Computed values

monoclinic TeSe₂ [C2] / r2SCAN+D3(BJ) (remark: doubtful) / lattice constant a 7.635 Å
trigonal Ta₅WCN₅ [P3m1] / r²SCAN / formation energy -1.0 eV per atom
α-lead(II) oxide [P4/nmm] / TM / calculated band gap 1.2 eV [experimental value: band gap 1.9 eV (tetragonal, indirect)]
orthorhombic Rb₂ZrClI₂Br₃ [Fmm2] / r2SCAN+rVV10+SOC / hole mass (harmonic mean over directions) 0.838 m_e
hexagonal LaZn₂ [P6/mmm] / PET-OMat-S (machine-learned potential) / volume 23 Å³ per atom [experimental value: LaZn2 (Imma): volume 23.00 Å³/atom (diffraction)]
tetragonal PdCu₂ [I4/mmm] / r²SCAN / volume 13 Å³ per atom
IrCoCuAl3 [P4mm] / HSE / volume 13 Å³ per atom
cubic Mn₂CoGe [F4̄3m], -3% biaxial strain in the (001) plane / PET-OMat-S (machine-learned potential) / energy relative to the unstrained cell 15.70 meV/atom / mean in-plane stress, positive in tension -6.526 GPa